Simulation summary

CuAu-ordered AsGa<sub>2</sub>P by MACE-MPA-0 (machine-learned potential) -> lowest optical-branch frequency at the BZ center (negative for an imaginary mode) 88.71 cm⁻¹
GeO<sub>6</sub>SnZn<sub>2</sub> (space group R3) by MACE-MPA-0 (machine-learned potential) -> average volume per atom 10.8 A^3/atom
Co<sub>2</sub>HfSi<sub>2</sub> (space group I4/mmm), at p = 8 GPa by PBEsol -> computed E<sub>gap</sub> 0.00 eV
Nb2MoVO8 (space group Pm) by PBEsol -> near-Fermi-level density of states (DOS, window half-width ≈ 0.4 eV) 0.519 states/eV per atom, electron spin polarization in an energy window around E<sub>F</sub> 17.99 %, maximum spin magnetic moment on a single atom 1.363 μB
Al<sub>4</sub>MgS<sub>8</sub>Zn (space group F-43m) by PBE -> E<sub>form</sub> -1.11 eV per atom
Cl<sub>2</sub>FeNiP<sub>2</sub> (space group Pm), at p = 6 GPa by r2SCAN -> unit cell dimension b 3.255 angstrom, c lattice constant 5.397 angstrom, volumetric mass density 4.505 g/cm^3, nearest-neighbor distance averaged over all atoms 2.169 angstrom, average distance from the Cl site to its 4 nearest neighbors 2.557 angstrom
FeCo2PdB4 (space group Pm) by PET-OMat-S (machine-learned potential) (remark: without LO-TO splitting) -> highest-frequency Γ mode without LO–TO splitting 731 cm⁻¹
Al<sub>2</sub>Hf<sub>3</sub>NiTi<sub>3</sub> (space group Amm2) by MACE-MPA-0 (machine-learned potential) (remark: without LO-TO splitting) -> highest-frequency Γ mode without LO–TO splitting 280 cm⁻¹
GeMgO<sub>4</sub>Zn (space group I2<sub>1</sub>2<sub>1</sub>2<sub>1</sub>) by PBE -> CBM effective mass 0.31 mₑ
Pb5SSeTe3 (space group I4mm), +0.8% uniaxial strain along [001] by LDA -> E<sub>strained</sub> − E<sub>unstrained</sub> 0.561 meV per atom, longitudinal stress in uniaxial tension (+) or compression (−) 0.690 GPa
Ga<sub>6</sub>LaPd (space group P4/mmm), (110) biaxial strain, ε = -1.2% by PBE -> lattice parameter a 4.436 angstrom, c lattice constant 7.901 angstrom, volumetric mass density 7.090 g/cm^3, nearest-neighbor distance averaged over all atoms 2.645 angstrom, smallest first-neighbour distance of palladium 2.595 angstrom, first-shell Pd bond distance (max.) 2.595 angstrom; vs expt.: unstrained Ga6LaPd (P4/mmm): a = 4.376, c = 7.923 Å (single crystal, single-crystal X-ray diffraction)
HgPbS<sub>5</sub>Zn<sub>3</sub> (space group R3m) by PBEsol -> hole eff. mass (directional harmonic avg.) 0.601 mₑ